Crystal; Space group; System; Method; Remark; Result; experimental value
BaPb3; R-3m; -; PET-MAD-S 1.6 (machine-learned potential); -; cell volume per atom 34.3 Å³ per atom; -
WMoB4; P-3m1; neutral vacancy on the B sublattice (site 3 of 4), 48-atom host supercell, chemical potentials taken from the elemental phases; PET-OMAD-S (machine-learned potential); -; E_form 2.59 eV; -
Mo5B2Si; Fmmm; Zn replacing Si, on 1 of 4 sublattice sites; PBEsol; -; DOS within ~0.4 eV of E_F 0.588 states/eV per atom; -
Ga4Al2P3As3; P3m1; neutral P-on-As antisite (site 3 of 3), 36-atom host supercell, chemical potentials taken from the elemental phases; SCAN; doubtful: it includes the strain energy of another functional's geometry; E_form -0.18 eV; -
MoRuN2(11-20) slab; P6_3/mmc; slab thickness = 7.2 Å; PBE; -; workfunction 4.60 eV; -
Pb2SeTe(11-20) slab; R-3m; slab thickness = 4.4 Å; r2SCAN; -; CBM depth below vacuum 3.35 eV; -
Sr4MgZnB4O12; C2/m; -; PBE; -; "Hill-averaged shear modulus G_H 46.93 GPa; polycrystalline Young's modulus (Hill) 120.9 GPa; Γ-point frequency of the computational cell's topmost phonon branch 1303 cm^-1; energy of mixing ΔE_mix (reference states: Sr2MgB2O6 and Sr2ZnB2O6, both in space group C2/m) 1.125 meV per atom; ν_VRH 0.288; isotropic aggregate V_P 6.039 km s⁻¹"; -
bcc Bi; -; -; PET-OMat-S (machine-learned potential); -; cell volume per atom 32.5 Å³ per atom; Bi (R-3m): volume 35.38 Å³/atom (diffraction)